Simulation summary

1. TiIrO3 [#146]: PBE formation energy -1.63 eV atom⁻¹
2. ordered NiSi0.25Ge0.75 [#6]: PET-OMat-S (machine-learned potential) formation energy -0.33 eV atom⁻¹
3. RuWO5 [Pmma]: PBE formation energy -1.58 eV atom⁻¹
4. D019 Mg3Al: LDA (remark: doubtful: it includes the strain energy of another functional's geometry) formation energy 0.04 eV atom⁻¹
5. ThO2 [#136]: SevenNet-l3i5 (machine-learned potential) formation energy -3.71 eV atom⁻¹ [measured: ThO2 (Fm-3m): formation enthalpy = -1227.5 kJ/mol]
6. Ru5Ni [#187]: SevenNet-0 (machine-learned potential) formation energy 0.07 eV atom⁻¹
7. LaPbAlTiO6 [#131]: r2SCAN formation energy -3.09 eV atom⁻¹
8. In8P3As5 [Pm], Pm order with 46% unlike pairs: MACE-MPA-0 (machine-learned potential) formation energy -0.24 eV atom⁻¹
9. LiInHf2O6 [R3]: PBEsol formation energy -2.88 eV atom⁻¹
10. In4PAs3 [I-42m]: PET-OMAD-S (machine-learned potential) formation energy -0.20 eV atom⁻¹
11. PdPtTe2 [R3m]: LDA formation energy -0.32 eV atom⁻¹
12. LuCo2SnGe [I4mm]: PBE formation energy -0.38 eV atom⁻¹
13. Ag8S [#216]: r2SCAN formation energy 0.25 eV atom⁻¹
14. Ni3AuIn2 [#164]: r2SCAN (remark: doubtful: it includes the strain energy of another functional's geometry) formation energy -0.11 eV atom⁻¹
15. Mn2P3O10 [#11]: PBE+U formation energy -2.52 eV atom⁻¹
16. TiWZrC2 [#160]: r2SCAN formation energy -0.69 eV atom⁻¹
17. HgZnSiSe4 [#82]: PBE formation energy -0.44 eV atom⁻¹
18. Zr6AlSiC4 [#187]: r2SCAN (remark: doubtful: it includes the strain energy of another functional's geometry) formation energy -0.93 eV atom⁻¹
19. Co2FeAl [Cmcm]: PET-OMat-S (machine-learned potential) formation energy -0.34 eV atom⁻¹ [measured: Co2FeAl (alloy, Pm-3m): formation enthalpy = -90 kJ/mol (298 K, high-temperature direct synthesis calorimetry)]
20. ordered Zr0.5Hf0.5O2 [#115]: PBE formation energy -3.42 eV atom⁻¹
21. La3AlO6 [#6]: vdW-DF (remark: doubtful: it includes the strain energy of another functional's geometry) formation energy -3.56 eV atom⁻¹
22. Nb4AlC3 MAX phase: PBEsol formation energy -0.66 eV atom⁻¹
23. MgGa2O4 [#139]: SevenNet-l3i5 (machine-learned potential) formation energy -1.35 eV atom⁻¹
24. MnGa2O4 [Fd-3m]: PBEsol formation energy -1.79 eV atom⁻¹